## Mg3ZnO4 (Cmmm)
r2SCAN+rVV10 results
calculated band gap: 4.24 eV

## tetragonal Cs₃F₆Ga (I4/mmm)
DFT (LDA) results
volume: 19.3 Å³ per atom
expt.: Cs3F6Ga (Fm-3m): volume = 21.08 Å³/atom (diffraction)

## hexagonal P₃Sc₇ (P6₃mc)
rev-vdW-DF2 results
density of states within about 0.4 eV of the Fermi level: 1.007 states/eV per atom

## tetragonal InMg₄Pd₃ (P4/mmm), +2.4% [001] uniaxial strain, lateral dimensions fixed
DFT (r2SCAN) results
mean distance to the nearest neighbour: 2.791 Å
shortest distance from Mg to its first shell of neighbours: 2.742 Å
longest distance from Mg to its first shell of neighbours: 3.168 Å

## AgAlSTe (C2), C2 order
SevenNet-l3i5 (machine-learned potential) results
highest zone-centre vibration of the computed cell: 391.9 cm⁻¹
energy relative to the I212121 order: 1.652 meV/atom

## tetragonal FNS (P4̄2₁c)
evGW0@r2SCAN results
calculated smallest direct gap: 6.495 eV
median energy of the optical transitions: 12.25 eV

## monoclinic InO₆V₂ (C2/m)
DFT (PBEsol) results
volume: 11.3 Å³ per atom

## rhombohedral CsCuF₆ (R3̄)
PET-MAD-S 1.6 (machine-learned potential) results
shear modulus (Hill average): 4.11 GPa
Young's modulus (Hill average): 11.03 GPa
elastic constant C11: 26.16 GPa
elastic constant C12: 7.19 GPa
elastic constant C13: 3.17 GPa
elastic constant C33: 25.26 GPa

## rhombohedral H₆RhY (R3̄m)
DD-RSH-CAM results
calculated band gap: 1.96 eV

## monoclinic C₂GeSi₃ (Cm), -0.75% (001) biaxial strain
DFT (r2SCAN) results
density of states within about 0.4 eV of the Fermi level: 0.127 states/eV per atom

## Ag3GeF7 (R3m), +1.5% uniaxial strain along [11-20]
DFT (PBEsol) results
lattice constant c: 9.774 Å
density: 6.164 g/cm³
mean distance to the nearest neighbour: 2.048 Å
shortest distance from Ag to its first shell of neighbours: 2.389 Å
longest distance from Ag to its first shell of neighbours: 2.598 Å
mean transverse strain: -0.616 %

## monoclinic AuCaGeNaS₄ (C2)
hybrid DFT (HSE06) results
calculated band gap: 2.87 eV

## epsilon-bismuth(III) oxide (Pccn)
HSE12 results
calculated band gap: 3.59 eV
expt.: Bi2O3 (phase not stated): band gap = 2.8 eV (n-type electrode)

## monoclinic AuCNO (Pm)
MGGAC results
median energy of the optical transitions: 4.674 eV

## rhombohedral Cd₃SSe₄Zn₂ (R3m)
TASK results
calculated band gap: 2.11 eV

## rhombohedral Al₂N₅Sc₂Y (R3m)
DFT (r2SCAN) results
hole mass (harmonic mean over directions): 0.426 m_e

## BiO2 (I41/amd)
BEEF-vdW results
bulk modulus: 96 GPa

## LiLa2RuO6 (C2/m), -2.4% biaxial strain in the (001) plane
DFT (r2SCAN) results
magnetic moment: 0.30 μB per atom

## Cu4I3Cl (P-43m), -1.5% biaxial strain in the (001) plane
PET-OMAD-S+D3(BJ) (machine-learned potential) results
energy relative to the unstrained cell: 1.531 meV/atom
mean in-plane stress, positive in tension: -0.673 GPa

## monoclinic O₃PbRu (P2₁/m)
r2SCAN+D3(BJ) results
hole mass (harmonic mean over directions): 0.631 m_e

## orthorhombic Au₂V (Immm)
DFT (PBEsol) results
remark: not the ground state
magnetic moment: 0.55 μB per atom

## RbTlIn2Cl4 (P2/m)
HSE12 results
remark: doubtful
electron effective mass: 0.38 electron masses

## rhombohedral TlSbF₆ (thallium hexafluoroantimonate) (R3̄m), initial structure: R3̄m
MS2 results
formation energy: -2.18 eV per atom

## rhombohedral FeI₃ (iron(III) iodide) (R3̄)
hybrid DFT (HSE06) results
largest spin moment on one atom: 3.985 μB

## orthorhombic AlAsO₄ (aluminum arsenate) (C222₁), -1% (001) biaxial strain
hybrid DFT (HSE06) results
lattice constant a: 7.234 Å
lattice constant b: 7.242 Å
lattice constant c: 7.260 Å
density: 2.897 g/cm³
mean distance to the nearest neighbour: 1.686 Å
shortest distance from O to its first shell of neighbours: 1.674 Å
expt.: unstrained AlAsO4 (P3121): density = 3.25 g/cm³

## C30H18 (P21/c), at 2 GPa
SCC-DFTB+LJ (tight binding) results
remark: doubtful
hole mass (harmonic mean over directions): 3.973 m_e

## IrCoCu2Al6 (P-3m1), P-3m1 order with 0% unlike pairs
hybrid DFT (HSE06) results
remark: doubtful: it includes the strain energy of another functional's geometry
energy relative to the P3m1 order: -1.113 meV/atom

## Mn3Pd4In (I4/mmm)
DFT (r2SCAN) results
remark: not the ground state
density of states within about 0.2 eV of the Fermi level: 0.323 states/eV per atom
spin polarisation near the Fermi level: -4.16 %
largest spin moment on one atom: 4.200 μB

## TaNb2W3Al2 (C2)
DFT (PBEsol) results
density of states within about 0.2 eV of the Fermi level: 0.970 states/eV per atom

## tetragonal MoO₃ (molybdenum(VI) oxide) (P4̄2₁m)
DFT (r2SCAN) results
median energy of the optical transitions: 5.039 eV

## HfZrMo4O16 (C2), +1% biaxial strain in the (001) plane
DFT (r2SCAN) results
remark: doubtful: two programs disagree under PBEsol
reflectance at 589 nm: 17.11 %
extinction coefficient at 193 nm: 1.171

## monoclinic Fe₃Ni (P2/m), under uniaxial strain of +1% in the [100] direction
PBEsol+SOC results
density of states within about 0.2 eV of the Fermi level: 0.996 states/eV per atom
largest spin moment on one atom: 2.470 μB
largest orbital moment on one atom, in size: 0.050 μB